{"compound": "monoclinic In₃P₂As", "space_group": "Cm, No. 8", "method": "PET-MAD-S 1.6+D3(BJ) (machine-learned potential)", "formation energy [eV per atom]": -0.35}
{"compound": "orthorhombic Si₃Ge₂Sn", "space_group": "Imm2, No. 44", "method": "MS2", "remark": "doubtful: it includes the strain energy of another functional's geometry", "formation energy [eV per atom]": 0.12}
{"compound": "tetragonal Zr₂TiN₃", "space_group": "I4/mmm, No. 139", "method": "PBE", "formation energy [eV per atom]": -1.70}
{"compound": "rhombohedral HfSiC₂", "space_group": "R3m, No. 160", "method": "r2SCAN", "formation energy [eV per atom]": -0.15}
{"compound": "rhombohedral PbHgS₂", "space_group": "R3m, No. 160", "method": "LAK", "remark": "doubtful: it includes the strain energy of another functional's geometry", "formation energy [eV per atom]": -0.34}
{"compound": "L12 Fe3Ga", "space_group": "Pm-3m", "method": "PBE", "remark": "doubtful: it includes the strain energy of another functional's geometry", "formation energy [eV per atom]": -0.12}
{"compound": "rhombohedral SnGe₃", "space_group": "R3m, No. 160", "method": "PBE", "formation energy [eV per atom]": 0.04}
{"compound": "In2GaAl3P6", "space_group": "Cm", "method": "PBEsol", "formation energy [eV per atom]": -0.41}
{"compound": "orthorhombic CoIr₂Si₆", "space_group": "Immm, No. 71", "method": "LDA", "remark": "doubtful: it includes the strain energy of another functional's geometry", "formation energy [eV per atom]": -0.56}
{"compound": "2H-tantalum disulphide", "system": "nanosheet, 1 monolayer", "method": "PBE+D3(BJ)", "formation energy [eV per atom]": -1.08}
{"compound": "HfTiSi2", "space_group": "P21/m", "method": "PBEsol", "formation energy [eV per atom]": -0.85}
{"compound": "orthorhombic ditantalum pentoxide", "space_group": "Cmmm, No. 65", "observed": "Ta2O5 (phase not stated): formation enthalpy -2090 kJ/mol (298 K)", "method": "SCAN", "remark": "doubtful: it includes the strain energy of another functional's geometry", "formation energy [eV per atom]": -3.08}
{"compound": "monoclinic CdZnMo₂O₈", "space_group": "P2, No. 3", "method": "MS2", "remark": "doubtful: it includes the strain energy of another functional's geometry", "formation energy [eV per atom]": -1.72}
{"compound": "orthorhombic NbMoWReS₈", "space_group": "Pmm2, No. 25", "method": "PET-MAD-S 1.6 (machine-learned potential)", "remark": "doubtful: it includes the strain energy of another functional's geometry", "formation energy [eV per atom]": -0.90}
{"compound": "GeSi11", "space_group": "P-4m2", "method": "PET-OMat-S (machine-learned potential)", "formation energy [eV per atom]": 0.01}
{"compound": "monoclinic silicon(IV) oxide", "space_group": "Cc, No. 9", "observed": "formation enthalpy -907.4 kJ/mol, or -3.135 eV/atom (298.15 K, assessed thermochemical data)", "method": "SevenNet-l3i5 (machine-learned potential)", "formation energy [eV per atom]": -2.80}